compound  symmetry  system  theory  remark  calculated energy band gap [eV]  measured
Pb2SSe  R-3m  -  PW91  -  0.46  PbS0.5Se0.5 (alloy, Fm-3m): band gap = 0.33 eV (300 K)
orthorhombic Sb2GaP2As  Imm2, no. 44  constrained to the In2GaP2As lattice  GGA-PBE  -  0.00  -
orthorhombic Ta2NbSi6  C222, no. 21  biaxially strained by +2% in the (001) plane  BLYP  -  0.00  -
cubic perovskite lead metastannate  -  at 6 gigapascals  GGA-PBEsol  -  1.81  PbSnO3 (Fd-3m) at ambient pressure: band gap = 2.8 eV (powder, UV-vis diffuse reflectance)
trigonal SnSi5C6  P3m1, no. 156  +2.4% biaxial strain parallel to (0001), zero out-of-plane strain  HSE06@PBE  -  1.98  -
tetragonal PdFeGaAl  P4mm, no. 99  -  GGA-PBE  -  0.00  -
tetragonal niobium arsenide (NbAs)  I41md, no. 109  constrained to the NbP lattice  LAK  -  0.00  unstrained NbAs (I41md): band gap = 0 eV (metallic, no gap)
wurtzite cadmium sulfide  -  -  PBE0@PBE  -  2.83  band gap = 2.42 eV (bulk)
tetragonal potassium tetrafluoropalladate(II) (K2PdF4)  I4/mmm, no. 139  -  GGA-PBEsol  -  0.00  -
trigonal YAgOTe  P3m1, no. 156  -  HSEsol  -  0.00  -
tetragonal Cr3NaN  P-4m2, no. 115  -  HSE03  -  0.00  -
CrBr3  -  sheet, +0.5% biaxial strain in its plane  HSE  -  2.91  -
ordered In0.5Ga0.5Te  -  freestanding sheet  HSE  -  1.90  -
orthorhombic ordered Sn0.25Si0.25Ge0.5  Pmm2, no. 25  -  HSEsol  doubtful: so small a gap may close between the k-points  0.03  -
cubic lithium monosilicide (LiSi)  Fd-3m, no. 227  -  GGA-PBEsol  -  0.00  -
NbOBrI  -  freestanding sheet, ε_biax = -1.5% in plane  GGA-PBE  doubtful  0.81  -
trigonal ordered MoS0.5Se1.5  P3m1, no. 156  biaxially strained by -0.75% in the (0001) plane  LDA  -  0.65  -
Ga2AlSb3  I-4m2  -  GW (G0W0 from PBE)  -  1.05  -
tetragonal SnBiSbSe4  I-4m2, no. 119  -  rSCAN  -  0.00  -
trigonal ScGe2SbTe5  P3m1, no. 156  -  r2SCAN0  -  1.23  -
orthorhombic InGa2N3  Imm2, no. 44  at 1 gigapascals  GGA-PBE  -  0.87  -
SrCu2O3  Cmmm  -3% biaxial strain in the (001) plane  RPBE  -  0.00  -
trigonal lanthanum scandate (LaScO3)  P3m1, no. 156  at 1.5 gigapascals  GGA-PBEsol  -  3.55  LaScO3 (Pnma) at ambient pressure: band gap = 6.0 eV (onset of optical conductivity)
ZrMo2 Laves phase  -  biaxially strained by -0.8% in the (001) plane  vdW-DF-cx  -  0.00  unstrained ZrMo2 (Laves, Fd-3m): band gap = 0 eV (a metal, no gap)
titanium disulfide (TiS2)  -  freestanding sheet  HSE  -  0.73  -
MgS  P63mc  -  HSE  -  4.56  -
Ge4SSe3  Pm  -  GGA-PBEsol  -  0.71  GeS0.25Se0.75 (alloy, Pnma): band gap = 1.27 eV (nanostructure, diffuse reflectance)
trigonal ordered In0.75Al0.25P0.75As0.25  P3m1, no. 156  -  GW (G0W0 from PBE)  -  1.23  -
orthorhombic ZrWO5  Pmm2, no. 25  -  WC  -  1.04  -
cubic strontium cobalt tungstate (Sr2CoWO6)  Fm-3m, no. 225  at 2 gigapascals  GGA-PBE  -  0.00  -
monoclinic LaSc4InN6  C2/m, no. 12  -  GW (G0W0 from PBE)  -  1.72  -
tetragonal ordered Hf0.25Zr0.75O2  P-4m2, no. 115  biaxially strained by +1.6% in the (001) plane  rev-vdW-DF2  -  3.78  -